First-principles data

At the PBEsol+DMFT level, Ir₂Rh (Immm, #71) shows a largest long-lived d-shell local moment in the paramagnetic state of 0.087 μB and a largest equal-time local magnetic moment of any d shell of 1.280 μB.

According to r2SCAN+D3(BJ)-ATM, an In-for-Al substitution (next to 12 Ti) in Ti₈Al₃ (C2/m, #12) (1 of 9 replaced) has a D(E) averaged from about 0.4 eV below to about 0.4 eV above EF of 0.968 states/eV per atom.

According to DFT (PBEsol), the (11-20) surface of CuCrS2 (R3m) (5.2 Å film) has a calculated E_gap of 0.00 eV. When CuCrS2 (R3m) is measured, the band gap is 0.83 eV (nanostructure, UV-vis-NIR absorption).

At the optB88-vdW level, Ta₃Te₄ (P6₃/m, #176) shows a D(E) averaged from about 0.4 eV below to about 0.4 eV above EF of 0.432 states/eV per atom.